Computed values

Formula; Space group; Case; Theory; Remark; Result; observed
NbAlCo2; Amm2; -; DFT-LDA; -; "N(E) within ~0.2 eV of EF 0.822 states/eV per atom; highest spin moment of any atom 0.000 Bohr magnetons"; NbAlCo2 (Fm-3m): ordered moment 0.67 μB (for Co)
rock-salt TaN; -; -; PBEsol+SOC; -; N(E) within ~0.2 eV of EF 0.404 states/eV per atom; -
Sc2Mn3Ga; R-3m; pressurized to 5 GPa; HSE06 hybrid DFT; -; N(E) within ~0.2 eV of EF 0.466 states/eV per atom; -
Sr2InBi5; Cmmm; -; HISS; doubtful: it relaxed to a cell whose proportions differ from the given one's by over 8%; N(E) within ~0.2 eV of EF 0.399 states/eV per atom; -
Pt2RhCoAl4; Cmmm; -; WC; -; N(E) within ~0.2 eV of EF 0.321 states/eV per atom; -
VPt2S6; P-3m1; pressurized to 4 GPa; OFR2; -; "N(E) within ~0.2 eV of EF 0.311 states/eV per atom; DOS spin polarization near EF 66.77 %; highest spin moment of any atom 1.341 Bohr magnetons"; -
FeTi2Si2; C2/m; -3% equibiaxial strain in (001); HSE06 hybrid DFT; -; N(E) within ~0.2 eV of EF 0.265 states/eV per atom; -
Sr2Cu2SiGe3; Amm2; -; LAK; -; N(E) within ~0.2 eV of EF 0.313 states/eV per atom; -
Mn7Si; Fm-3m; -; TM; doubtful; "N(E) within ~0.2 eV of EF 0.860 states/eV per atom; DOS spin polarization near EF -21.38 %; highest spin moment of any atom 3.470 Bohr magnetons"; -
NiPtSi2; Pmc2_1; -; DFT (PBEsol); -; "N(E) within ~0.2 eV of EF 0.231 states/eV per atom; isotropic shear modulus μ (Hill approximation) 91.10 GPa; Hill-averaged Young's modulus 235.8 GPa; Voigt-Reuss-Hill Poisson ratio ν_VRH 0.294; longitudinal sound speed in the polycrystalline material 5.690 km s⁻¹; S-wave velocity of the polycrystalline material 3.071 km s⁻¹"; -
LiEuBi; P63/mmc; -; LDA (VWN); -; "N(E) within ~0.2 eV of EF 1.826 states/eV per atom; DOS spin polarization near EF 98.41 %; highest spin moment of any atom 6.811 Bohr magnetons"; -
MnFe5Ni2; Pmmm; -; r2SCAN meta-GGA; -; "N(E) within ~0.2 eV of EF 0.568 states/eV per atom; DOS spin polarization near EF -48.78 %; highest spin moment of any atom 3.564 Bohr magnetons"; -
MoSe2; P2_1/m; -; DFT-LDA; doubtful: the average over energy may be far from the value at the Fermi level itself, and can even change the other way; N(E) within ~0.2 eV of EF 0.247 states/eV per atom; -
Ti2Co4NiIr; P4/mmm; at the lattice parameters of Ti2Co4IrPt; DFT (PBEsol); -; "N(E) within ~0.2 eV of EF 1.253 states/eV per atom; DOS spin polarization near EF -27.66 %; highest spin moment of any atom 0.443 Bohr magnetons"; -
HfRh5; Cmmm; +3% biaxial strain in the (100) plane; MS-PBEl; -; N(E) within ~0.2 eV of EF 1.059 states/eV per atom; -
TiRuAl5; P4/mmm; -; HSE06 hybrid DFT; -; N(E) within ~0.2 eV of EF 0.277 states/eV per atom; -
Mg4La2PtZn; Amm2; -; DFT (PBEsol); -; "N(E) within ~0.2 eV of EF 0.632 states/eV per atom; isotropic shear modulus μ (Hill approximation) 27.21 GPa; Hill-averaged Young's modulus 70.08 GPa; Voigt-Reuss-Hill Poisson ratio ν_VRH 0.288; longitudinal sound speed in the polycrystalline material 4.013 km s⁻¹; S-wave velocity of the polycrystalline material 2.191 km s⁻¹"; -
Rh3Pb2S2; R-3m; -1.6% biaxial strain in the (0001) plane; DFT (PBEsol); -; "N(E) within ~0.2 eV of EF 0.484 states/eV per atom; E_strained − E_unstrained 6.652 meV atom⁻¹; average in-plane stress (tensile positive) -3.728 GPa"; -
D019 Fe3Ga; -; +1.5% equibiaxial strain in (0001); GAM; -; "N(E) within ~0.2 eV of EF 0.998 states/eV per atom; DOS spin polarization near EF -66.10 %; highest spin moment of any atom 2.727 Bohr magnetons; E_strained − E_unstrained 4.045 meV atom⁻¹; average in-plane stress (tensile positive) 3.650 GPa"; unstrained Fe3Ga (Fm-3m): ordered moment 1.7 μB (for Fe)
SnPbAs2; R3m; shear strain of +2.4% between the [11-20] and [1-100] directions; DFT-LDA; -; "N(E) within ~0.2 eV of EF 0.467 states/eV per atom; average Fermi velocity 7.760 10⁵ m/s"; -
Sr2MoO4; I4/mmm; at the lattice parameters of Sr2VO4; TPSS; -; N(E) within ~0.2 eV of EF 0.294 states/eV per atom; -
Cd3PtGa3Ge2; P-62m; -; MS-B86bl; doubtful; N(E) within ~0.2 eV of EF 0.434 states/eV per atom; -
Ni3Sn; P63/mmc; at 4 GPa; HSE06 hybrid DFT; -; N(E) within ~0.2 eV of EF 0.301 states/eV per atom; -
ordered BaIn2.5Al1.5; P-4m2; +1.5% biaxial strain in (001), no Poisson relaxation; DFT (PBEsol); doubtful; N(E) within ~0.2 eV of EF 0.326 states/eV per atom; -
PtAu4Cu3; Pmmm; -; DFT-LDA; -; N(E) within ~0.2 eV of EF 0.331 states/eV per atom; -
Au3InBi; P3m1; +3% equibiaxial strain in (0001); r2SCAN meta-GGA; -; "N(E) within ~0.2 eV of EF 0.328 states/eV per atom; average in-plane stress (tensile positive) 2.379 GPa"; -
W4Ru5Al; P4/mmm; -; vdW-DF-cx; -; N(E) within ~0.2 eV of EF 0.860 states/eV per atom; -
InBiS2; C2/c; -; HSE06 hybrid DFT; -; N(E) within ~0.2 eV of EF 0.133 states/eV per atom; -
Rh5Cu2; Immm; +1.2% [001] uniaxial strain; DFT (PBEsol); doubtful: the average over energy may be far from the value at the Fermi level itself, and can even change the other way; N(E) within ~0.2 eV of EF 1.293 states/eV per atom; -
NiCo6Ge; P-6m2; -0.75% equibiaxial strain in (0001); DFT (PBEsol); -; "N(E) within ~0.2 eV of EF 1.154 states/eV per atom; DOS spin polarization near EF -67.29 %; highest spin moment of any atom 1.486 Bohr magnetons; E_strained − E_unstrained 1.734 meV atom⁻¹; average in-plane stress (tensile positive) -3.613 GPa"; -
Sc3Pd2Zn3Ga; P-6; -; r2SCAN meta-GGA; doubtful; N(E) within ~0.2 eV of EF 0.561 states/eV per atom; -
NaCl-type GaTe; -; pressurized to 2 GPa; r2SCAN meta-GGA; -; "N(E) within ~0.2 eV of EF 0.373 states/eV per atom; average Fermi velocity 11.98 10⁵ m/s"; -